DFT results

Formula & Symmetry & Theory & Remark & Result & lab value \\
\hline
Fe7Hf2 & C2/m, #12 & r2SCAN & - & maximum magnetic moment on an individual atom 2.71 μ_B; magnetization 1.48 T; absolute spin polarisation at the Fermi level 14 %; energy of the lowest non-ferromagnetic order relative to the ferromagnetic state 79 meV per magnetic atom & - \\
VZn2O4 & P4_122, #91 & r2SCAN & the magnetic order is undecided & maximum magnetic moment on an individual atom 0.80 μ_B; magnetization 0.16 T; energy of the lowest non-ferromagnetic order relative to the ferromagnetic state 1 meV per magnetic atom & - \\
Ni7Si & Fm-3m, #225 & r2SCAN & - & maximum magnetic moment on an individual atom 0.87 μ_B; magnetization 0.51 T; absolute spin polarisation at the Fermi level 64 %; energy of the lowest non-ferromagnetic order relative to the ferromagnetic state 32 meV per magnetic atom & - \\
Co7Fe9 & Pm-3m, #221 & r2SCAN & - & maximum magnetic moment on an individual atom 3.04 μ_B; magnetization 2.45 T; absolute spin polarisation at the Fermi level 27 %; energy of the lowest non-ferromagnetic order relative to the ferromagnetic state 115 meV per magnetic atom & - \\
VCu2Sr2F12 & P-1, #2 & r2SCAN+U & - & maximum magnetic moment on an individual atom 0.78 μ_B; magnetization 0.00 T; energy of the lowest non-ferromagnetic order relative to the ferromagnetic state -9 meV per magnetic atom & - \\
V2Ti & P6/mmm, #191 & r2SCAN & the magnetic order is undecided & maximum magnetic moment on an individual atom 0.45 μ_B; magnetization 0.15 T; absolute spin polarisation at the Fermi level 16 %; energy of the lowest non-ferromagnetic order relative to the ferromagnetic state 2.6 meV per magnetic atom & - \\
langasite-type TaFe3Sr3Si2O14 & - & r2SCAN+U & the magnetic order is undecided & maximum magnetic moment on an individual atom 3.82 μ_B; magnetization 0.19 T; energy of the lowest non-ferromagnetic order relative to the ferromagnetic state -22 meV per magnetic atom & - \\
Ga2Co5Fe & P4/mmm, #123 & r2SCAN & - & maximum magnetic moment on an individual atom 3.05 μ_B; magnetization 1.37 T; absolute spin polarisation at the Fermi level 11 %; energy of the lowest non-ferromagnetic order relative to the ferromagnetic state 96 meV per magnetic atom & - \\
Fe5Ge & P-3m1 & r2SCAN & - & maximum magnetic moment on an individual atom 2.79 μ_B; magnetization 2.09 T; absolute spin polarisation at the Fermi level 47 %; energy of the lowest non-ferromagnetic order relative to the ferromagnetic state 66 meV per magnetic atom & - \\
alpha-copper(II) metavanadate & - & r2SCAN+rVV10 & - & maximum magnetic moment on an individual atom 0.65 μ_B; magnetization 0.00 T; energy of the lowest non-ferromagnetic order relative to the ferromagnetic state -10 meV per magnetic atom & ordered moment = 0.72 μB (for Cu, assuming one of two possible magnetic structures, extrapolated to 0 K, by neutron diffraction, on a powder) \\
BaRuO4 & I41/a & r2SCAN & - & maximum magnetic moment on an individual atom 0.80 μ_B; magnetization 0.00 T; energy of the lowest non-ferromagnetic order relative to the ferromagnetic state -6 meV per magnetic atom & - \\
CoZn3 & P63/mmc & r2SCAN & - & maximum magnetic moment on an individual atom 1.51 μ_B; magnetization 0.00 T; absolute spin polarisation at the Fermi level 0.00 %; energy of the lowest non-ferromagnetic order relative to the ferromagnetic state -63 meV per magnetic atom & - \\